{"formula": "Zr2N", "sg": "P42/mnm", "case": "at 4 GPa", "xc": "r²SCAN", "remark": "doubtful: two programs disagree under PBEsol", "a [Å]": 5.377, "lattice parameter c [Å]": 3.284}
{"formula": "Rh3Cu3Al2", "sg": "R-3m", "case": "at 4 GPa", "xc": "PBE", "DOS near EF (about ±0.2 eV) [states/eV per atom]": 0.733}
{"formula": "Bi3V3N8", "sg": "Pm", "case": "-2.4% uniaxial strain along [100]", "xc": "PBE", "strain energy per atom [meV per atom]": 1.950, "uniaxial normal stress (compression negative) [GPa]": -1.564}
{"formula": "Zn5SSe3Te", "sg": "Imm2", "case": "+1.6% biaxial strain in the (001) plane, other dimensions held", "xc": "PBE", "mean NN distance [Å]": 2.504, "min. Se–1NN distance [Å]": 2.511, "longest Se–neighbour distance in the first coordination sphere [Å]": 2.519}
{"formula": "CoFe", "sg": "P-6m2", "xc": "r²SCAN", "remark": "not the ground state", "magnetic moment per atom [μB/atom]": 2.27, "measured": "CoFe (phase not stated): saturation moment per atom = 2.4 μB (293 K)"}
{"formula": "ZrWC2", "sg": "P4/mmm", "xc": "PBEsol", "volumetric mass density [g/cc]": 11.03, "mean NN distance [Å]": 2.224, "a [Å]": 3.181, "lattice parameter c [Å]": 4.449, "mean distance d_avg of the 6 nearest atoms from the W site [Å]": 2.241}
{"formula": "Mg2GeSiN4", "sg": "Pc", "case": "+1.5% uniaxial strain along [100]", "xc": "PET-OMat-S (machine-learned potential)", "volume [Å^3/atom]": 11.6}
{"formula": "In2CO", "sg": "P4/mmm", "case": "+2% biaxial strain in the (001) plane", "xc": "PBE", "volume [Å^3/atom]": 14.1}
{"formula": "Si3C2Ge", "sg": "Cmc21", "case": "at 4 GPa", "xc": "PBEsol", "remark": "doubtful", "DOS near EF (about ±0.4 eV) [states/eV per atom]": 0.212}
{"formula": "GeCrTe3", "case": "sheet, +2.4% biaxial strain in its plane", "xc": "LDA", "magnetic moment per atom [μB/atom]": 0.60}
{"formula": "RuSi2", "sg": "Fm-3m", "case": "on the lattice of NiSi2", "xc": "PBE", "DOS near EF (about ±0.2 eV) [states/eV per atom]": 0.634, "average Fermi velocity [10⁵ m/s]": 6.326, "elastic tensor component C11 [GPa]": 261.3, "elastic tensor component C12 [GPa]": 294.3, "elastic tensor component C44 [GPa]": -34.26}
{"formula": "GaBP2", "sg": "P-4m2", "case": "on the lattice of AlBP2", "xc": "RPBE+D3", "remark": "doubtful", "low-frequency dielectric constant": 11.7}
{"formula": "Ta3VO10", "sg": "Pm", "case": "+2% biaxial strain in the (001) plane", "xc": "PBE", "a [Å]": 4.006, "lattice parameter b [Å]": 3.894, "lattice parameter c [Å]": 12.62, "volumetric mass density [g/cc]": 6.359, "mean NN distance [Å]": 1.852, "min. V–1NN distance [Å]": 1.603}
{"formula": "B2NP", "sg": "R3m", "case": "+2% biaxial strain in the (0001) plane", "xc": "LDA", "calculated band gap [eV]": 0.55}
{"formula": "Nb8C5N", "sg": "Cmmm", "case": "-0.5% biaxial strain in the (010) plane", "xc": "PBE", "DOS near EF (about ±0.4 eV) [states/eV per atom]": 0.416}
{"formula": "marcasite-type RuSb2", "sg": "Pnnm", "xc": "PET-OMat-S (machine-learned potential)", "lowest optical phonon frequency at Γ (imaginary shown as negative) [1/cm]": 86.59}
{"formula": "SnGe3Si2N8", "sg": "Pm", "case": "+1.5% shear strain between [010] and [001]", "xc": "PBE", "harmonic average of the effective mass of holes over crystal directions [mₑ]": 1.554, "strain energy per atom [meV per atom]": 0.530, "shear component of the stress tensor [GPa]": 0.803}
{"formula": "10H-ZnS", "case": "+3% biaxial strain in the (10-10) plane", "xc": "PET-OMat-S (machine-learned potential)", "strain energy per atom [meV per atom]": 14.19, "average in-plane stress (σxx + σyy)/2 (tensile > 0) [GPa]": 3.634}
{"formula": "RbNaLi2O2", "sg": "Pmn21", "xc": "PBEsol", "effective mass of electrons [mₑ]": 0.45}
{"formula": "C", "case": "sheet, +3.2% biaxial strain in its plane", "xc": "SCAN", "remark": "doubtful", "work function [eV]": 4.52}
{"formula": "LiAgTa2O6", "sg": "R3", "case": "-3% biaxial strain in the (0001) plane, other dimensions held", "xc": "MACE-MPA-0 (machine-learned potential)", "strain energy per atom [meV per atom]": 21.73, "average in-plane stress (σxx + σyy)/2 (tensile > 0) [GPa]": -10.79}
{"formula": "Mg3ZnO4", "sg": "P4/mmm", "xc": "MACE-MPA-0+D3(BJ) (machine-learned potential)", "remark": "without LO-TO splitting", "highest phonon wavenumber at q = 0 (without LO–TO splitting) [1/cm]": 568}
{"formula": "Sr2FeSbO6", "sg": "C2/m", "xc": "PBE+U", "enthalpy of formation [eV/atom]": -2.53}
{"formula": "MoWTe4", "sg": "P-6m2", "xc": "LDA", "calculated band gap [eV]": 0.68}
{"formula": "In3Ga4P7", "sg": "R3m", "case": "-4.5% biaxial strain in the (0001) plane", "xc": "GFN1-xTB (tight binding)", "volume [Å^3/atom]": 22.4}
{"formula": "MoNi2Sn", "sg": "Fm-3m", "xc": "PBEsol", "calculated band gap [eV]": 0.00}
{"formula": "Cd3Se3O10", "sg": "P21", "xc": "r²SCAN+D3(BJ)", "calculated min. direct gap [eV]": 3.763, "measured": "band gap = 4.39 eV (298 K, UV-vis diffuse reflectance)"}
{"formula": "TiW2NbO8", "sg": "Pmmm", "xc": "rSCAN", "remark": "doubtful: it includes the strain energy of another functional's geometry", "enthalpy of formation [eV/atom]": -2.49}
{"formula": "W2Mo", "sg": "Cmme", "case": "+3.6% biaxial strain in the (001) plane", "xc": "r²SCAN", "volume [Å^3/atom]": 16.6}
{"formula": "NaNbO3", "sg": "R3m", "case": "+1.6% uniaxial strain along [0001]", "xc": "MACE-MPA-0+D3(BJ) (machine-learned potential)", "strain energy per atom [meV per atom]": 1.508, "uniaxial normal stress (compression negative) [GPa]": 2.354}
{"formula": "MoSeTe", "sg": "R3m", "case": "+2.25% shear strain between [1-100] and [11-20]", "xc": "B3LYP", "calculated band gap [eV]": 1.45}
{"formula": "VNiI2F", "sg": "C2/m", "xc": "r²SCAN", "magnetic moment per atom [μB/atom]": 0.20}